Computed values

According to DFT (r2SCAN), InGaN2 in Pmn21 (remark: without LO-TO splitting) has a highest zone-center phonon frequency of 664 cm-1.
According to DFT (LDA), KInS2 in R3m has a volume of 22.6 Å³/atom. When KInS2 (C2/c) is measured, the volume is 27.91 Å³/atom (diffraction).